{"formula": "Pd2CoNiGe2", "sg": "P-4m2", "xc": "MACE-MPA-0 (machine-learned potential)", "volume [Å³ per atom]": 14.0}
{"formula": "CsCl-type YZn", "xc": "DFT-LDA", "volume [Å³ per atom]": 21.0, "experimental value": "volume 22.56 Å³/atom (diffraction)"}
{"formula": "CeCu2Si2", "sg": "I4/mmm", "case": "under an applied pressure of 12 GPa", "xc": "MACE-MPA-0 (machine-learned potential)", "volume [Å³ per atom]": 15.1, "experimental value": "CeCu2Si2 (I4/mmm) at ambient pressure: volume 16.59 Å³/atom (198 K, diffraction)"}
{"formula": "Fe7Ni", "sg": "Pmmm", "xc": "GGA-PBEsol", "volume [Å³ per atom]": 11.0}
{"formula": "NiCo6Ag", "sg": "P4/mmm", "case": "under an applied pressure of 9 GPa", "xc": "MACE-MPA-0 (machine-learned potential)", "volume [Å³ per atom]": 11.3}
{"formula": "C10H8Br2Cl2Bi2Pt", "sg": "P-1", "xc": "rVV10", "volume [Å³ per atom]": 14.6}
{"formula": "Ni5AuIn9", "sg": "P31m", "xc": "PET-OMat-S (machine-learned potential)", "volume [Å³ per atom]": 19.0}
{"formula": "C4H12Cl2PtS2", "sg": "P21/c", "case": "at 1.5 GPa", "xc": "rVV10", "volume [Å³ per atom]": 10.5}
{"formula": "Al8N4AsP3", "sg": "Cm", "case": "+0.75% uniaxial strain along [010]", "xc": "r²SCAN", "volume [Å³ per atom]": 14.9}
{"formula": "ordered Ta0.25Nb1.75N", "sg": "P3m1", "xc": "r²SCAN", "volume [Å³ per atom]": 13.7}
{"formula": "DyPo", "sg": "R-3m", "xc": "GGA-PBEsol", "volume [Å³ per atom]": 32.0, "experimental value": "DyPo (Fm-3m): volume 29.99 Å³/atom (diffraction)"}
{"formula": "Ca5Au4Mg", "sg": "P4/mmm", "case": "under uniaxial strain of +2.4% in the [001] direction", "xc": "SevenNet-0 (machine-learned potential)", "volume [Å³ per atom]": 25.9}
{"formula": "SiO2", "sg": "I41/amd", "case": "under uniaxial strain of +1% in the [100] direction", "xc": "r²SCAN", "volume [Å³ per atom]": 20.0, "experimental value": "unstrained SiO2 (P3221): volume 12.55 Å³/atom (diffraction)"}
{"formula": "Mg2SiS4", "sg": "P-3m1", "case": "-2% uniaxial strain along [11-20]", "xc": "HSE", "volume [Å³ per atom]": 19.7}
{"formula": "NiCu3Al", "sg": "I4mm", "xc": "EAM (force field)", "remark": "doubtful: it relaxed to a cell whose proportions differ from the given one's by over 8%", "volume [Å³ per atom]": 12.9}
{"formula": "Zr10PdPt", "sg": "C2/m", "xc": "GGA-PBEsol", "volume [Å³ per atom]": 20.5}